Calculated properties

compound, symmetry, system, lab value, functional, remark, maximum zone-center phonon frequency (no LO-TO splitting) [cm⁻¹]
RuSe2, Pa-3, -, -, PET-OMAD-S (machine-learned potential), without LO-TO splitting, 271
SrMoSe4, I41/a, -, -, PET-OMAD-S (machine-learned potential), without LO-TO splitting, 353
B1 calcium sulphide, -, at 1 GPa, CaS (Fm-3m) at ambient pressure: highest zone-centre phonon = 232 cm⁻¹ (infrared spectroscopy), DFT-PBEsol, without LO-TO splitting, 238
Ba2CuO2Cl, "R-3m, no. 166", +1% uniaxial strain along [0001], -, DFT-PBEsol, without LO-TO splitting, 643
alpha-germanium monotelluride, -, -1% biaxial strain in the (0001) plane, unstrained GeTe (R3m): highest zone-centre phonon = 123 cm⁻¹ (Raman), PET-OMAD-S (machine-learned potential), without LO-TO splitting, 112
Sc3BSn, Pm-3m, -, -, PET-OMAD-S (machine-learned potential), without LO-TO splitting, 481
rock-salt sodium bromide, "Fm-3m, no. 225", at 1.5 GPa, "NaBr (Fm-3m): highest zone-centre phonon = 135 cm⁻¹ (film, far-infrared transmission)", PBEsol+D3(BJ), without LO-TO splitting, 178
TaTiSi, "P3m1, no. 156", -, -, DFT-r2SCAN, without LO-TO splitting, 380
Mo3Ag, Pm-3m, -, -, DFT-r2SCAN, without LO-TO splitting, 237
B2 CoAl, Pm-3m, at 12 GPa, -, EAM (force field), without LO-TO splitting, 432
hcp rhenium, -, -, -, SevenNet-l3i5 (machine-learned potential), without LO-TO splitting, 197
Hg2ZnTe3, "P3m1, no. 156", -, -, DFT-PBEsol, without LO-TO splitting, 177
galena (lead sulphide), -, +3% biaxial strain in the (001) plane, "unstrained PbS (Fm-3m): highest zone-centre phonon = 65.04 cm⁻¹ (300 K, zone-centre TO phonon)", DFT-PBEsol, without LO-TO splitting, 75
ZrSiC2, "R3m, no. 160", at 5 GPa, -, DFT-PBEsol, without LO-TO splitting, 789
zinc-blende aluminium phosphide, -, -1% uniaxial strain along [001], "unstrained AlP (zincblende, F-43m): zone-centre TO phonon = 439.4 cm⁻¹ (single crystal)", DFT-PBEsol, without LO-TO splitting, 436
γ-TiAl, P4/mmm, -, -, DFT-PBE, without LO-TO splitting, 299
TiW3Al2C2, P3m1, -, -, DFT-PBEsol, without LO-TO splitting, 711
NaHF2 (sodium hydrogen fluoride), "I4/mcm, no. 140", -, "NaHF2 (R-3m): highest zone-centre phonon = 1500 cm⁻¹ (A2u, HF2 asymmetric stretch, broad band, vibrational and neutron spectroscopy)", PET-OMAD-S (machine-learned potential), without LO-TO splitting, 1660
NbMo, "Cmme, no. 67", -, -, vdW-DF, without LO-TO splitting, 230
CaNi2Si2, "I4/mmm, no. 139", -, -, PET-OMAD-S (machine-learned potential), without LO-TO splitting, 357
TiTaIr2, P4/mmm, -, -, DFT-PBEsol, without LO-TO splitting, 287
Al4PAs3, R3m, -, -, PET-OMat-S (machine-learned potential), without LO-TO splitting, 427
W2AlN, "P63/mmc, no. 194", -, -, PET-OMAD-S (machine-learned potential), without LO-TO splitting, 617
TiWAl2, "P4/mmm, no. 123", on the lattice of TiCuAl2, -, DFT-r2SCAN, without LO-TO splitting, 402
GaAl2NP2, "P3m1, no. 156", -0.75% biaxial strain in the (0001) plane, -, DFT-PBEsol, without LO-TO splitting, 576
TiNi2Zr, Fm-3m, on the lattice of TiNi2Al, -, DFT-PBEsol, without LO-TO splitting, 285
AlB2P2As, "I-4m2, no. 119", -, -, DFT-PBEsol, without LO-TO splitting, 694
WMoGe, "R3m, no. 160", -, -, DFT-r2SCAN, without LO-TO splitting, 240
hcp Hf, P63/mmc, +3% shear strain between [0001] and [11-20], -, DFT-r2SCAN, without LO-TO splitting, 99
MgCdBeS3, P3m1, -, -, DFT-PBEsol, without LO-TO splitting, 590
In2AlP2Sb, "I-4m2, no. 119", -, -, DFT-PBEsol, without LO-TO splitting, 378
B20 PtAl, P213, at 2.5 GPa, -, DFT-PBEsol, without LO-TO splitting, 354